Computed values

1. ZnNiSi2O6 in C2/c: HSE06, on the structure from r²SCAN+U, of the electrons alone, at long wavelengths refractive index anisotropy (Δn) 0.043, index of refraction (n) 1.745
2. chalcopyrite CdSiAs2 in #122: r²SCAN, of the electrons alone, at long wavelengths refractive index anisotropy (Δn) 0.018, index of refraction (n) 3.373
3. Pb3Tb14Se24 in C2: r²SCAN, of the electrons alone, at long wavelengths refractive index anisotropy (Δn) 0.048, index of refraction (n) 3.074
4. In2Si2O7 in #12: r²SCAN, of the electrons alone, at long wavelengths refractive index anisotropy (Δn) 0.081, index of refraction (n) 1.796
5. MgZn4Te5 in P3m1: HSEsol, of the electrons alone, at long wavelengths refractive index anisotropy (Δn) 0.002, index of refraction (n) 2.615
6. Sr3Hf2O7 in #68: PBE0, of the electrons alone, at long wavelengths refractive index anisotropy (Δn) 0.017, index of refraction (n) 1.921
7. LuMoO4 in #15: HSE06, on the structure from r²SCAN+U+rVV10, of the electrons alone, at long wavelengths refractive index anisotropy (Δn) 0.176, index of refraction (n) 2.193
8. Sr3Ga2As4 in #15: r²SCANh, of the electrons alone, at long wavelengths refractive index anisotropy (Δn) 0.209, index of refraction (n) 2.942
9. In2Mo3O12 in #60: HSE06, of the electrons alone, at long wavelengths refractive index anisotropy (Δn) 0.021, index of refraction (n) 1.675
10. kesterite-type Cu2ZnGeS4: HSE06, of the electrons alone, at long wavelengths refractive index anisotropy (Δn) 0.004, index of refraction (n) 2.545 [expt.: refractive index 2.65 (at 886 nm, variable-angle spectroscopic ellipsometry)]
11. Ba2Zr7O16 in #148: r²SCAN, of the electrons alone, at long wavelengths refractive index anisotropy (Δn) 0.060, index of refraction (n) 2.144
12. wurtzite MgTe: HSE06, of the electrons alone, at long wavelengths refractive index anisotropy (Δn) 0.021, index of refraction (n) 2.230
13. ordered CuGa0.5Al0.5SeS in #5: B3LYP, of the electrons alone, at long wavelengths refractive index anisotropy (Δn) 0.017, index of refraction (n) 2.520
14. InGeTe3 in #162: r²SCAN, of the electrons alone, at long wavelengths refractive index anisotropy (Δn) 0.678, index of refraction (n) 3.435
15. SrIn2O4 in #173: r²SCANh, of the electrons alone, at long wavelengths refractive index anisotropy (Δn) 0.085, index of refraction (n) 1.880
16. Na2LiMn(CO3)(PO4) in #1: HSE06, on the structure from r²SCAN+U, of the electrons alone, at long wavelengths refractive index anisotropy (Δn) 0.060, index of refraction (n) 1.571
17. wolframite-type MgWO4 in P2/c: HSE06, of the electrons alone, at long wavelengths refractive index anisotropy (Δn) 0.181, index of refraction (n) 1.972 [expt.: refractive index 1.988 (at 633 nm, least principal value, prism coupler)]
18. Ruddlesden–Popper Sr4Ti3O10: r²SCAN, of the electrons alone, at long wavelengths refractive index anisotropy (Δn) 0.037, index of refraction (n) 2.256
19. HgBeSe2 in #122: r²SCANh, of the electrons alone, at long wavelengths refractive index anisotropy (Δn) 0.147, index of refraction (n) 2.716
20. Ru2Ge3 in P-4c2: r²SCAN, of the electrons alone, at long wavelengths refractive index anisotropy (Δn) 0.264, index of refraction (n) 4.806
21. Zn2SiS4 in #121: B3LYP, of the electrons alone, at long wavelengths refractive index anisotropy (Δn) 0.017, index of refraction (n) 2.194
22. RbGdW2O8 in #15: HSE06, on the structure from r²SCAN+U, of the electrons alone, at long wavelengths refractive index anisotropy (Δn) 0.057, index of refraction (n) 1.983
23. Li2GeN2 in #14: r²SCANh, of the electrons alone, at long wavelengths refractive index anisotropy (Δn) 0.060, index of refraction (n) 2.084
24. Zn3BeTe4 in #121: r²SCAN0, of the electrons alone, at long wavelengths refractive index anisotropy (Δn) 0.007, index of refraction (n) 2.604